Computed values

With DFT-r2SCAN, we obtain for ZrRu3B2 in No. 191 (remark: the magnetic order is undecided) a largest atomic magnetic moment of 0.15 Bohr magnetons, a saturation magnetisation μ_0M_s of 0.00 T, an unsigned degree of spin polarisation at EF of 0.0 % and an energy gain of the FM state over the most stable alternative spin configuration of -0.4 meV per magnetic atom.
With DFT-PBE, we obtain for B2 GdZn a largest atomic magnetic moment of 7.14 Bohr magnetons, a saturation magnetisation μ_0M_s of 1.86 T, an unsigned degree of spin polarisation at EF of 15 % and an energy gain of the FM state over the most stable alternative spin configuration of 28.6 meV per magnetic atom. In the lab, it shows a saturation moment per atom of 3.75 μB (printed per Gd atom).
With r2SCAN+rVV10, we obtain for KAgFe2Te4 in No. 3 a largest atomic magnetic moment of 3.32 Bohr magnetons, a saturation magnetisation μ_0M_s of 0.00 T and an energy gain of the FM state over the most stable alternative spin configuration of -280 meV per magnetic atom.
Calculations on magnesiochromite (magnesium chromite) with DFT-PBE yield a largest atomic magnetic moment of 2.35 Bohr magnetons, a saturation magnetisation μ_0M_s of 0.00 T and an energy gain of the FM state over the most stable alternative spin configuration of -67 meV per magnetic atom. In experiments on MgCr2O4 (Fd-3m), the ordered moment is 2.2 μB (spinel, for Cr).
With DFT-r2SCAN, we obtain for BaGd2O4 in No. 227 a largest atomic magnetic moment of 6.86 Bohr magnetons, a saturation magnetisation μ_0M_s of 0.00 T and an energy gain of the FM state over the most stable alternative spin configuration of -4 meV per magnetic atom.
Calculations on KFe4Sb12 in Im-3 with DFT-r2SCAN yield a largest atomic magnetic moment of 1.68 Bohr magnetons, a saturation magnetisation μ_0M_s of 0.00 T, an unsigned degree of spin polarisation at EF of 0.0 % and an energy gain of the FM state over the most stable alternative spin configuration of -53 meV per magnetic atom.
With DFT-r2SCAN, we obtain for UTa2NbC4 in No. 166 (remark: the magnetic order is undecided) a largest atomic magnetic moment of 1.08 Bohr magnetons, a saturation magnetisation μ_0M_s of 0.16 T, an unsigned degree of spin polarisation at EF of 29 % and an energy gain of the FM state over the most stable alternative spin configuration of 2 meV per magnetic atom.
With r2SCAN+rVV10, we obtain for AlVI6 in No. 12 a largest atomic magnetic moment of 2.12 Bohr magnetons, a saturation magnetisation μ_0M_s of 0.00 T and an energy gain of the FM state over the most stable alternative spin configuration of -1 meV per magnetic atom.